DFT-LDA predicts that C16N8H48BrCl3 in P1 (remark: doubtful) has a hole effective mass m_h* harmonically averaged over directions of 4.462 m_e.
r2SCAN meta-GGA gives a substitutional N impurity at the O site (NO) (site 3 of 3) in Nb4Ba3KO12 in P4/mmm (substitution level 1/24) (remark: doubtful) a substitution energy E_sub of 2.93 eV.
r2SCAN meta-GGA predicts that a substitutional Te impurity at the Sb site (TeSb) in SnCsSb in P3m1 (substitution level 1/9) has a unit cell dimension a of 4.570 Å, a c of 7.000 Å, an average distance from the impurity site to the 3 nearest atoms of 3.127 Å and a volumetric strain based on volume per atom of 0.608 %.
HSE06 hybrid DFT predicts that a substitutional Sb impurity at the Te site (SbTe) (site 4 of 5) in ordered HfPtSe1.5Te2.5 in Cm (20% Sb substitution) has a near-Fermi-level density of states (DOS, window half-width ≈ 0.4 eV) of 0.180 states/eV per atom.
HSE06 hybrid DFT predicts that a substitutional Na impurity at the K site (NaK) in KBrF6 in R-3m (substitution level 1/8) has a substitution energy E_sub of 0.84 eV.
HSE06 hybrid DFT gives GaZn2La3 in P4/mmm a near-Fermi-level density of states (DOS, window half-width ≈ 0.4 eV) of 0.764 states/eV per atom.
BEEF-vdW gives Ga2AuZnMgSr in C2/m (remark: doubtful: it includes the strain energy of another functional's geometry) an energy relative to the composition-weighted average of SrMgZn2Ga2 and SrMgAu2Ga2 in their P-3m1 forms of 1.055 meV per atom.
r2SCAN+rVV10 predicts that the (100) surface of Rb2CrCl4 in I4/mmm (5.0 Å film) (remark: doubtful: it includes the strain energy of another functional's geometry) has a surface energy σ of 0.26 J/m2.
DFT (PBEsol) predicts that P substituting for N (site 2 of 4) in Ga5N4As in R3m (1 in 16) has a near-Fermi-level density of states (DOS, window half-width ≈ 0.4 eV) of 0.109 states/eV per atom.
HSE06+D3 predicts that a two-dimensional crystal of CuC4NH3I in P-1 (number of layers: 1) has a theoretical bandgap of 1.78 eV. As measured, bulk CuC4NH3I (P-1) has an optical gap of 2.28 eV (powder, diffuse reflectance).
AM05 predicts that a (10-10) film of LiLaAg2P2 (about 15 Å thick (on the ordered crystal's own axes)) has an ionization energy of 4.36 eV.
DFT (PBEsol) gives a substitutional Ir impurity at the Ru site (IrRu) (next to 3 Sb and 6 U) in RuUSb in P-62m (substitution level 1/9) a near-Fermi-level density of states (DOS, window half-width ≈ 0.4 eV) of 1.939 states/eV per atom, a spin polarisation near the Fermi level of 70.70 %, a net spin magnetic moment per cell of 19.51 μB and a highest spin magnetic moment among all atomic sites of 1.912 μB.
HISS gives the (100) surface of LaPtGa3 in I4mm (4.3 Å film) a theoretical bandgap of 0.00 eV.
r2SCAN meta-GGA gives CuAg4Mg5 in P4/mmm a unit cell dimension a of 3.227 Å and a c of 16.77 Å.
r2SCAN meta-GGA gives a substitutional W impurity at the Nb site (WNb) in NbRb2SeCl5 in I4mm (substitution level 1/4) a unit cell dimension a of 7.172 Å, a c of 10.17 Å, an average distance from the impurity site to the 6 nearest atoms of 2.403 Å and a volumetric strain based on volume per atom of -0.530 %.
SG4 gives the Ga2V6C (101) surface in I4/mmm (film thickness 8.8 Å) a near-Fermi-level density of states (DOS, window half-width ≈ 0.2 eV) of 0.874 states/eV per atom.
DD-RSH-CAM gives a substitutional N impurity at the O site (NO) (site 3 of 6) in AuCsI4O12 in C2 (8.33% N substitution) a theoretical widest DOS gap near the Fermi level E_F of 4.929 eV, a theoretical E_gap (HOMO-LUMO) of 4.929 eV, a net spin magnetic moment per cell of 1 μB and a highest spin magnetic moment among all atomic sites of 0.694 μB. Measurements on undoped AuCsI4O12 (C2) find a band gap of 2.6 eV.
vdW-DF2 gives a substitutional Pb impurity at the Mo site (PbMo) in Cr3Si-type Mo3Si (substitution level 1/24) (remark: doubtful: the average over energy may be far from the value at the Fermi level itself, and can even change the other way) a near-Fermi-level density of states (DOS, window half-width ≈ 0.4 eV) of 0.555 states/eV per atom.
HSE06 hybrid DFT gives the Sn2InY2 (100) surface in P4/mbm (film thickness 11.6 Å) a workfunction of 3.35 eV.
DFT (PBEsol) predicts that MoZrO5 in C2/c has an enthalpy of formation of -2.55 eV per atom.
vdW-DF-cx predicts that rock-salt TiN in Fm-3m has an average volume per atom of 9.4 Å3/atom. As measured, TiN (Fm-3m) has a volume of 9.49 Å³/atom (diffraction).
r2SCAN+D3(BJ) predicts that In2Al4Te5Se in Cm has an enthalpy of formation of -0.48 eV per atom.
r2SCAN-L predicts that the (100) surface of ZnO in Pnma (8.5 Å film) has an ionization energy of 5.68 eV. Experiment gives ZnO (P63mc) an ionisation energy of 7.82 eV (photothreshold).
PET-OMAD-S (machine-learned potential) gives the PtK2As2 (100) surface in Cmcm (film thickness 12.6 Å) a surface energy σ of 0.29 J/m2.